Calculated properties

With DFT (PBE), we obtain for GeSnO$_{4}$ (Cmmm, no. 65) a bulk modulus of 170 GPa.

In experiments on Ge (Fd-3m), the bulk modulus is 77.2 GPa (isothermal). With DFT (PBEsol), we obtain for lonsdaleite Ge a bulk modulus of 66 GPa.

As measured, Sn3N4 (γ, spinel, Fd-3m) has a bulk modulus of 149 GPa (equation of state). With SevenNet-l3i5 (machine-learned potential), we obtain for Sn$_{3}$N$_{4}$ (I$\bar{4}$3d, no. 220) a bulk modulus of 92 GPa.

With MACE-MPA-0 (machine-learned potential), we obtain for Ta$_{3}$Ru$_{3}$Ge$_{2}$Si (P$\bar{6}$, no. 174) a bulk modulus of 227 GPa.

Calculations on Ti$_{2}$Mo$_{9}$Cu (C2/m, no. 12) with EAM (force field) yield a bulk modulus of 198 GPa.

Calculations on WV$_{2}$CrN$_{4}$ (P$\bar{3}$m1, no. 164) with SevenNet-0 (machine-learned potential) yield a bulk modulus of 281 GPa.

With r²SCAN+D3(BJ), we obtain for PBr3 (P63) a bulk modulus of 8 GPa.

Calculations on SrCaO$_{2}$ (R$\bar{3}$m, no. 166) with rigid-ion Morse (force field) yield a bulk modulus of 95 GPa.

With PET-OMat-S (machine-learned potential), we obtain for monoclinic InBAlAs3 (Cm) a bulk modulus of 71 GPa.

Calculations on AuAg$_{2}$PdIn (R3m, no. 160) with SevenNet-l3i5 (machine-learned potential) yield a bulk modulus of 94 GPa.

As measured, Ge3N4 (Fd-3m) has a bulk modulus of 322 GPa (laser ultrasonics). Calculations on Ge$_{3}$N$_{4}$ (I$\bar{4}$3d, no. 220) with PET-OMat-S+D3(BJ) (machine-learned potential) yield a bulk modulus of 187 GPa.

With PET-OMAD-S (machine-learned potential), we obtain for TaNb3As2N2 (Cm) a bulk modulus of 222 GPa.

With DFT (r2SCAN), we obtain for YAl2N3 (P-3m1) a bulk modulus of 218 GPa.

Calculations on OsSe$_{2}$ (Pnnm, no. 58) with DFT (PBE) yield a bulk modulus of 130 GPa.

Calculations on LiMn2InTe4 (I-42m) with MACE-MPA-0 (machine-learned potential) yield a bulk modulus of 30 GPa.

In experiments on ZnSiO3 (R-3), the bulk modulus is 216 GPa (powder, static compression to 12 GPa). Calculations on ZnSiO$_{3}$ ilmenite with SevenNet-0 (machine-learned potential) yield a bulk modulus of 180 GPa.

In the lab, AgI (P63mc) shows a bulk modulus of 23.84 GPa (wurtzite, 298 K, adiabatic, Hill average of measured single-crystal constants, ultrasonic pulse). With DFT (PBEsol), we obtain for β-AgI (P63mc) a bulk modulus of 34 GPa.

Calculations on TaNb2C3 (Cm) with PET-MAD-S 1.6 (machine-learned potential) yield a bulk modulus of 230 GPa.

Calculations on In$_{3}$Pb (Cmmm, no. 65) with WC yield a bulk modulus of 42 GPa.

Calculations on YGa$_{3}$N$_{4}$ (Pm$\bar{3}$m, no. 221) (cell parameters taken from ScGa$_{3}$N$_{4}$) with SevenNet-0 (machine-learned potential) yield a bulk modulus of 339 GPa.

With DFT (PBEsol), we obtain for Ti$_{4}$PdPt$_{3}$Sn$_{4}$ (P$\bar{4}$3m, no. 215) a bulk modulus of 147 GPa.

Calculations on Cd$_{2}$AsI (R3m, no. 160) with DFT (PBEsol) yield a bulk modulus of 27 GPa.

Calculations on PtCoSe$_{2}$ (R$\bar{3}$m, no. 166) with DFT (PBE) yield a bulk modulus of 100 GPa.

With SevenNet-l3i5 (machine-learned potential), we obtain for Ru$_{2}$FeBi (Fm$\bar{3}$m, no. 225) a bulk modulus of 158 GPa.

As measured, Pd (Fm-3m) has a bulk modulus of 180.8 GPa (298 K, isothermal). Calculations on Pd with DFT (PBE) yield a bulk modulus of 171 GPa.

With PET-OMat-S (machine-learned potential), we obtain for TaSi4C5 (P3m1) a bulk modulus of 200 GPa.

Calculations on CoVSi$_{2}$ (Pmmm, no. 47) with DFT (PBE) yield a bulk modulus of 188 GPa.

With DFT (PBEsol), we obtain for ZnPbPAs (P3m1, no. 156) (cell parameters taken from ZnSnPAs) a bulk modulus of 69 GPa.

With MACE-MPA-0 (machine-learned potential), we obtain for Y4AgHg2Cd (R-3m) a bulk modulus of 61 GPa.

Calculations on ZrPtS2Se2 (P-3m1) with PBE+D3(BJ) yield a bulk modulus of 46 GPa.

In experiments on PbS (Fm-3m), the bulk modulus is 52.8 GPa. With DFT (LDA), we obtain for galena (PbS) a bulk modulus of 64 GPa.

Calculations on InSc$_{2}$N$_{3}$ (P$\bar{3}$m1, no. 164) (cell parameters taken from YSc$_{2}$N$_{3}$) with PET-MAD-S 1.6+D3(BJ) (machine-learned potential) yield a bulk modulus of 156 GPa.